cubic RbAu (Fm-3m)
functional: DFT-r2SCAN
cell volume per atom: 42.1 Å³ per atom
experiment: RbAu (Pm-3m): volume 34.41 Å³/atom (293 K, diffraction)